Calculations on ordered In0.75Ga0.25Sb (space group I-42m) with HSEsol yield a calculated smallest valence-to-conduction band gap at the same k-point of 0.222 eV.
Calculations on ScCo2Sn (space group Fm-3m) with r2SCAN yield an electronic density of states near the Fermi level (within about 0.4 eV) of 0.578 states/eV per atom, a degree of spin polarisation around EF of -3.70 %, a largest atomic spin magnetic moment of 0.889 Bohr magnetons and an orbital magnetic moment of the most magnetic element of 0.028 Bohr magnetons. Measurements on ScCo2Sn (Fm-3m) find an ordered moment of 0.55 μB (for Co, magnetization at 5 K).